Computed values

* tetragonal ReCsO<sub>4</sub> (001) surface in I4<sub>1</sub>/amd, t<sub>film</sub> = 14.7 Å: HSE06@PBE calculated VBM–CBM gap 5.86 eV
* GaRbF<sub>4</sub> in I-4m2: DFT-PBE calculated VBM–CBM gap 5.32 eV
* sphalerite ZnSe: DFT-PBE calculated VBM–CBM gap 1.08 eV [experiment: band gap = 2.67 eV (cubic, 300 K)]
* SnAlY<sub>2</sub>Ge<sub>2</sub>, (100) slab, thickness: approx. 10 Å, indexing: ordered cell, substitution: Lu for outermost Y: DFT-r2SCAN calculated VBM–CBM gap 0.00 eV
* rutile TiO<sub>2</sub> (001) surface, t<sub>film</sub> = 5.8 Å: DFT-HSE06 calculated VBM–CBM gap 4.33 eV [experiment: bulk TiO2 (rutile, P42/mnm): band gap = 3.1 eV (bulk)]
* ordered Mg<sub>0.75</sub>Cd<sub>0.25</sub>, (111) slab, slab thickness of about 8 Å: PBE+D3 calculated VBM–CBM gap 0.00 eV
* MoSeTe in P3m1, sheet, 2 layers: HSE06@PBE calculated VBM–CBM gap 1.23 eV
* rutile SnO<sub>2</sub> (001) surface in P4<sub>2</sub>/mnm, t<sub>film</sub> = 4.8 Å: HSE06@PBE calculated VBM–CBM gap 2.02 eV [experiment: bulk SnO2 (P42/mnm): band gap = 3.6 eV (bulk)]
* cubic AlLaO<sub>3</sub> in Pm-3m: AM05 calculated VBM–CBM gap 3.37 eV [experiment: AlLaO3 (perovskite, R-3c): band gap = 5.6 eV]
* InTe in P63/mmc, sheet, 1 layer: PBE+D3(BJ) calculated VBM–CBM gap 1.59 eV [experiment: InTe (P63/mmc): band gap = 2.1 eV (film, 1 layer, scanning tunnelling spectroscopy)]
* Co<sub>3</sub>B (100) surface in Pnma, t<sub>film</sub> = 7.6 Å: DFT (LDA) calculated VBM–CBM gap 0.00 eV [experiment: bulk Co3B (Pnma): band gap = 0 eV (a metal, no gap)]
* A-type Y<sub>2</sub>O<sub>3</sub> (11-20) surface in P-3m1, t<sub>film</sub> = 9.2 Å: HSE06@PBE calculated VBM–CBM gap 4.13 eV [experiment: bulk Y2O3 (Ia-3): band gap = 5.7 eV]